Computed values

| compound | space group | case | functional | remark | highest zone-center phonon frequency [cm⁻¹] | observed |
|---|---|---|---|---|---|---|
| AlB2 | P6/mmm, #191 | - | PBEsol | without LO-TO splitting | 988 | highest zone-centre phonon 980 cm⁻¹ (hexagonal AlB2-type, Raman scattering) |
| C3GeSi6 | R3m, #160 | - | GFN1-xTB (tight binding) | without LO-TO splitting | 712 | - |
| beta-PbO2 | P4_2/mnm, #136 | - | PBEsol | without LO-TO splitting | 624 | highest zone-centre phonon 653 cm⁻¹ (Raman) |
| NiRu2Fe2 | I4mm, #107 | - | PET-OMat-S (machine-learned potential) | without LO-TO splitting | 262 | - |
| NbMo | Cmmm | +3% biaxial strain in the (100) plane | PET-OMat-S (machine-learned potential) | without LO-TO splitting | 208 | - |
| hcp Zr | - | uniaxial strain ∥ [11-20]: -1% | PBE | without LO-TO splitting | 151 | - |
| GeTiCSn | P3m1, #156 | - | MACE-MPA-0 (machine-learned potential) | doubtful: it relaxed to a cell whose proportions differ from the given one's by over 8%; without LO-TO splitting | 620 | - |
| Hg2SSe | P3m1, #156 | ε_biax = -2% in the (0001) plane | Stillinger-Weber (force field) | without LO-TO splitting | 344 | - |
| zinc-blende CdS | F-43m | at 4 GPa | PBE | without LO-TO splitting | 245 | CdS (F-43m): highest zone-centre phonon 246 cm⁻¹ (film, 4.1 nm, 100 K, in situ resonant Raman) |
| Ru2NbTi | P4/mmm, #123 | uniaxial strain ∥ [110]: -0.75% | PBEsol | without LO-TO splitting | 299 | - |
| MgCaF4 | Cmmm | - | SevenNet-l3i5 (machine-learned potential) | without LO-TO splitting | 468 | - |
| InLiO2 | P6_3/mmc, #194 | - | PBEsol | without LO-TO splitting | 911 | - |
| GaCoCr2 | Fm-3m, #225 | - | PET-OMat-S (machine-learned potential) | without LO-TO splitting | 265 | - |
| SnSrO3 | Imma, #74 | - | PBE | without LO-TO splitting | 694 | - |
| B2 AlRu | Pm-3m, #221 | ε_biax = -1.5% in the (001) plane | CHGNet 0.3.0 (machine-learned potential) | without LO-TO splitting | 160 | - |
| CsCl-type AgSc | - | - | PW91 | without LO-TO splitting | 166 | - |
| CaZn2P2 | P-3m1 | - | PET-MAD-S 1.6 (machine-learned potential) | without LO-TO splitting | 295 | - |
| PbMgSSe | R3m, #160 | - | PBE | without LO-TO splitting | 223 | - |
| GeBiInTe4 | I-4m2 | - | PET-OMAD-S (machine-learned potential) | without LO-TO splitting | 125 | - |
| TiO2 | P4_2/mnm, #136 | lattice parameters set to SnO2 values | rigid-ion Morse (force field) | without LO-TO splitting | 734 | unstrained TiO2 (rutile, P42/mnm): highest zone-centre phonon 826 cm⁻¹ (single crystal, B2g mode) |
| LaCoO2Se | Pmm2 | - | PBEsol | without LO-TO splitting | 626 | - |
| Fe5Pt | Cmmm, #65 | - | EAM (force field) | without LO-TO splitting | 319 | - |
| ZrCl4 | P2/c, #13 | - | PBE+D3(BJ) | without LO-TO splitting | 396 | - |
| Cd2STe | R3m | - | PET-OMat-S (machine-learned potential) | without LO-TO splitting | 240 | - |